Calculated properties

r2SCAN+SOC run on Au5Al2 (space group I4/mmm), at 2.5 GPa (remark: doubtful: it relaxed to a cell whose proportions differ from the given one's by over 8%) finished: electronic density of states near the Fermi level (within about 0.2 eV) = 0.265 states/eV per atom
MVS run on UAsSe (space group P4/nmm, #129) finished: electronic density of states near the Fermi level (within about 0.2 eV) = 0.600 states/eV per atom, spin polarization near the Fermi level = 80.52 %, largest single-site spin moment (m_max) = 2.626 μB [observed: ordered moment = 1.5 μB (ZrSiS type, for U)]
r2SCAN+D3(BJ) run on BaMgAgGa (space group R3m, #160), under an applied pressure of 1.5 GPa finished: electronic density of states near the Fermi level (within about 0.2 eV) = 0.584 states/eV per atom, Fermi-surface average of vF = 3.628 10⁵ m/s
DFT-r2SCAN run on TiWCN (space group R3m) finished: electronic density of states near the Fermi level (within about 0.2 eV) = 0.315 states/eV per atom, Fermi-surface average of vF = 6.533 10⁵ m/s
DFT-PBEsol run on LaPt4Si (space group Cmmm), on the lattice of LaNi4Si finished: electronic density of states near the Fermi level (within about 0.2 eV) = 0.416 states/eV per atom
optPBE-vdW run on L12 Fe3Ga, +0.75% strain applied along the [111] axis finished: electronic density of states near the Fermi level (within about 0.2 eV) = 0.520 states/eV per atom, Fermi-surface average of vF = 2.749 10⁵ m/s, spin polarization near the Fermi level = -32.99 %, largest single-site spin moment (m_max) = 2.360 μB, strain-induced change in total energy = 0.515 meV/atom, uniaxial normal stress (compression negative) = 2.038 GPa [observed: unstrained Fe3Ga (Fm-3m): ordered moment = 2.5 μB (for Fe)]
vdW-DF run on La2Ir3GaSi4 (space group P-4m2, #115), under an applied pressure of 1.5 GPa finished: electronic density of states near the Fermi level (within about 0.2 eV) = 0.638 states/eV per atom
BEEF-vdW run on γ-Cu3Sn (space group Fm-3m) finished: electronic density of states near the Fermi level (within about 0.2 eV) = 0.217 states/eV per atom, Fermi-surface average of vF = 12.32 10⁵ m/s
DFT (LDA) run on VZn3 (space group P6_3/mmc, #194) finished: electronic density of states near the Fermi level (within about 0.2 eV) = 0.799 states/eV per atom, largest single-site spin moment (m_max) = 0.998 μB
LDA (VWN) run on CuHf (space group Pm-3m) finished: electronic density of states near the Fermi level (within about 0.2 eV) = 1.404 states/eV per atom, Fermi-surface average of vF = 2.749 10⁵ m/s
vdW-DF2 run on Sc4CoZnAlGa (space group R3m, #160) finished: electronic density of states near the Fermi level (within about 0.2 eV) = 0.566 states/eV per atom, spin polarization near the Fermi level = 8.39 %, largest single-site spin moment (m_max) = 1.121 μB
MS-PBEl run on Ta2VMo5 (space group I4/mmm) finished: electronic density of states near the Fermi level (within about 0.2 eV) = 0.524 states/eV per atom
HISS run on TaRu5Si4 (space group P4/mmm, #123) finished: electronic density of states near the Fermi level (within about 0.2 eV) = 0.270 states/eV per atom
DFT-r2SCAN run on V5Se2 (space group I4/mmm, #139), [100], [001] shear strain component = +3% finished: electronic density of states near the Fermi level (within about 0.2 eV) = 0.824 states/eV per atom
rev-vdW-DF2 run on CuRhI6 (space group C2/m, #12) finished: electronic density of states near the Fermi level (within about 0.2 eV) = 0.736 states/eV per atom
r2SCAN+rVV10 run on Ga2B2N3Sb (space group R3m, #160) finished: electronic density of states near the Fermi level (within about 0.2 eV) = 0.098 states/eV per atom
DFT-PBEsol run on TiCr5Tl2 (space group P-4m2, #115) finished: electronic density of states near the Fermi level (within about 0.2 eV) = 0.732 states/eV per atom
WC run on Hf6InGaN (space group P3m1, #156) finished: electronic density of states near the Fermi level (within about 0.2 eV) = 0.961 states/eV per atom
DFT (LDA) run on LuScSi2 (space group Amm2, #38) finished: electronic density of states near the Fermi level (within about 0.2 eV) = 0.517 states/eV per atom, Fermi-surface average of vF = 4.416 10⁵ m/s
vdW-DF-C09 run on AsSe (space group P63/mmc), at 4.5 GPa (remark: doubtful) finished: electronic density of states near the Fermi level (within about 0.2 eV) = 0.597 states/eV per atom
r2SCAN+rVV10 run on TiPtTe4 (space group P2/m, #10) finished: electronic density of states near the Fermi level (within about 0.2 eV) = 0.520 states/eV per atom
HSEsol+SOC run on HfZr4Zn5 (space group P4/mmm, #123), uniaxially strained by +1.6% along [100], zero transverse strain finished: electronic density of states near the Fermi level (within about 0.2 eV) = 0.194 states/eV per atom
DFT-HSE06 run on tetragonal MoB, +1% strain applied along the [001] axis finished: electronic density of states near the Fermi level (within about 0.2 eV) = 0.268 states/eV per atom, strain-induced change in total energy = 1.569 meV/atom, uniaxial normal stress (compression negative) = 5.034 GPa
SCAN+rVV10 run on GeIn2Te4 (space group R-3m, #166) finished: electronic density of states near the Fermi level (within about 0.2 eV) = 0.215 states/eV per atom